First-principles data

Q: What does PET-OMAD-S (machine-learned potential) give for In2PbC (P63/mmc) (on the lattice of In2SnC)?
A: The bulk modulus B$_{0}$ is 81 GPa.

Q: What does PBEsol give for tetragonal TiTaNiAl$_{5}$ (#123)?
A: The bulk modulus B$_{0}$ is 132 GPa.

Q: What does MACE-MPA-0 (machine-learned potential) give for tetragonal TaPt$_{2}$Al$_{5}$ (#139)?
A: The bulk modulus B$_{0}$ is 146 GPa.

Task: estimate the PBEsol result for trigonal RbZnInCl$_{6}$ (#149).
Answer: bulk modulus B$_{0}$ 20 GPa

Q: What does PET-MAD-S 1.6 (machine-learned potential) give for tetragonal Y$_{2}$P (#129)?
A: The bulk modulus B$_{0}$ is 70 GPa.

Q: What does PET-OMat-S (machine-learned potential) give for CrCu4Rh2Pd (P-4m2)?
A: The bulk modulus B$_{0}$ is 159 GPa.

Task: estimate the r2SCAN result for trigonal SbGaN$_{2}$ (#164) (cell parameters taken from AlGaN$_{2}$).
Answer: bulk modulus B$_{0}$ 607 GPa

Task: estimate the PBEsol result for orthorhombic TaPtSi (#62).
Answer: bulk modulus B$_{0}$ 244 GPa

Q: What does vdW-DF2 give for hexagonal ZnTe (zinc telluride) (#181)?
A: The bulk modulus B$_{0}$ is 34 GPa.
Experimentally, ZnTe (F-43m) has a bulk modulus of 51 GPa.

Q: What does PET-OMat-S (machine-learned potential) give for trigonal MgZn$_{5}$Se$_{2}$Te$_{4}$ (#156)?
A: The bulk modulus B$_{0}$ is 43 GPa.

Q: What does PET-OMat-S (machine-learned potential) give for Au5Zn (P-62m)?
A: The bulk modulus B$_{0}$ is 126 GPa.

Q: What does HSE06 give for rhombohedral RbK₂Cu₃P₂ (No. 166)?
A: The bulk modulus B$_{0}$ is 27 GPa.

Q: What does PBEsol give for cotunnite-type CaH2 (Pnma)?
A: The bulk modulus B$_{0}$ is 50 GPa.

Task: estimate the MACE-MPA-0 (machine-learned potential) result for monoclinic CrRh$_{2}$ (#8).
Answer: bulk modulus B$_{0}$ 206 GPa

Task: estimate the PBEsol result for CaNi2Ga (P63/mmc).
Answer: bulk modulus B$_{0}$ 72 GPa

Q: What does HSE06 give for ZrAgGe2 (P4/nmm)?
A: The bulk modulus B$_{0}$ is 116 GPa.